DFT results

NbMo$_{3}$ (Pm$\bar{3}$m, no. 221) by GGA-PBEsol => density of states within about 0.2 eV of the Fermi level 1.527 states/eV per atom, mean Fermi velocity 3.751 10⁵ m/s
Ba$_{2}$TiNbO$_{6}$ (P$\bar{3}$m1, no. 164) by GGA-PBEsol (remark: doubtful) => density of states at the Fermi level 0.081 states/eV per atom
Cs$_{2}$ScTlCl$_{6}$ (Fm$\bar{3}$m, no. 225), -0.8% biaxial strain in the (001) plane by MACE-MPA-0 (machine-learned potential) => volume 34.9 Å³/atom
IrNiCu (P3m1, no. 156) by MACE-MPA-0 (machine-learned potential) => energy of formation 0.07 eV/atom
Zr$_{3}$SiO$_{8}$ (Immm, no. 71) by r2SCAN meta-GGA => energy of formation -3.41 eV/atom
GdY4Zn5 (P4/mmm) by PBE+U => lattice constant a 3.589 Å, lattice constant c 17.90 Å
ZrSi$_{4}$GeN$_{8}$ (I$\bar{4}$, no. 82), +1.6% biaxial strain in the (001) plane by r2SCAN meta-GGA => strain normal to the (001) plane -2.673 %
Ga7P3Sb4 (R3m), -1% uniaxial strain along [0001] by GGA-PBEsol => mean transverse strain 0.209 %
Sc$_{3}$LaB (Pm$\bar{3}$m, no. 221) by MACE-MPA-0 (machine-learned potential) => energy of formation -0.03 eV/atom
Sc$_{2}$FeO$_{3}$S (P$\bar{6}$m2, no. 187), no spin by MS2 => density of states within about 0.4 eV of the Fermi level 0.621 states/eV per atom
LaAl$_{3}$C$_{3}$ (P6$_{3}$/mmc, no. 194), +2.4% biaxial strain in the (0001) plane by GGA-PBE => density of states within about 0.4 eV of the Fermi level 0.145 states/eV per atom
Pb$_{2}$BiTaO$_{6}$ (P4/mmm, no. 123) by GGA-PBE => energy of formation -1.48 eV/atom
Ag$_{3}$SiP$_{7}$ (P2$_{1}$/m, no. 11) by DFT-LDA (remark: doubtful: the gap is so narrow that the bands may be inverted) => hole mass (harmonic mean over directions) 0.503 m_e
GaAlO$_{3}$ (R$\bar{3}$c, no. 167) by GGA-PBEsol => energy of formation -2.46 eV/atom
marcasite-type nickel diarsenide, +2.4% biaxial strain in the (001) plane by MACE-MPA-0 (machine-learned potential) => volume 16.8 Å³/atom; vs experimental value: unstrained NiAs2 (Pnnm): volume = 16.29 Å³/atom (diffraction)
orthorhombic thallium iodide by DFT-LDA => shear modulus (Hill average) 10.24 GPa, Young's modulus (Hill average) 26.94 GPa, Poisson's ratio (Hill average) 0.315
half-Heusler ZrPtSn by HSE06 hybrid DFT => computed band gap 1.35 eV
TaNb$_{3}$S$_{8}$ (R3m, no. 160) by PBE+D3(BJ) => volume 18.6 Å³/atom
K$_{2}$CuBiCl$_{6}$ (Fm$\bar{3}$m, no. 225) by SevenNet-l3i5 (machine-learned potential) => energy of formation -1.29 eV/atom
δ2-molybdenum mononitride, +1% uniaxial strain along [0001] by GGA-PBEsol => density of states within about 0.2 eV of the Fermi level 0.805 states/eV per atom, mean Fermi velocity 3.622 10⁵ m/s, energy relative to the unstrained cell 1.177 meV/atom, uniaxial stress, positive in tension 4.224 GPa
Janus SnSSe (P3m1, no. 156), -0.8% biaxial strain in the (0001) plane by PBE+D3(BJ) => energy relative to the unstrained cell 1.299 meV/atom, mean in-plane stress, positive in tension -1.069 GPa
WCrAl10 (P312) by SevenNet-l3i5 (machine-learned potential) (remark: without LO-TO splitting) => top optical phonon 362 cm-1
Na$_{4}$FeO$_{3}$ (Cc, no. 9), -1% uniaxial strain along [001] by GGA-PBEsol => mean electron mass 0.45 m_e
HfSnSi$_{2}$O$_{8}$ (P2, no. 3), -1% biaxial strain in the (010) plane by r2SCAN meta-GGA => energy relative to the unstrained cell 2.109 meV/atom, mean in-plane stress, positive in tension -2.794 GPa
InGaAsP (Pmm2, no. 25) by SCAN => computed smallest direct gap 0.602 eV
BaIr2P2 (I4/mmm) by revPBE => density of states within about 0.2 eV of the Fermi level 0.503 states/eV per atom
Ag$_{2}$NiSn (F$\bar{4}$3m, no. 216) by GGA-PBEsol => density of states within about 0.2 eV of the Fermi level 0.419 states/eV per atom, mean Fermi velocity 7.978 10⁵ m/s
Pb$_{2}$AlBiO$_{6}$ (Fm$\bar{3}$m, no. 225), at 4 GPa by PET-OMat-S (machine-learned potential) => volume 13.0 Å³/atom
MoPt (Pm-3m) by GGA-PBEsol => volume 15.5 Å³/atom
AgAs$_{3}$ (Pm$\bar{3}$m, no. 221) by r2SCAN meta-GGA => density of states within about 0.2 eV of the Fermi level 0.573 states/eV per atom
aluminum nitride (P6$_{3}$/mmc, no. 194), started as NiAs type by PET-OMat-S (machine-learned potential) => energy of formation -1.13 eV/atom; vs experimental value: AlN (P63mc): formation enthalpy = -318 kJ/mol, or -1.65 eV/atom (298 K, Kubaschewski thermochemical tables)
CO2 (P6222), at 3 GPa by GGA-PBEsol => mean electron mass 1.15 m_e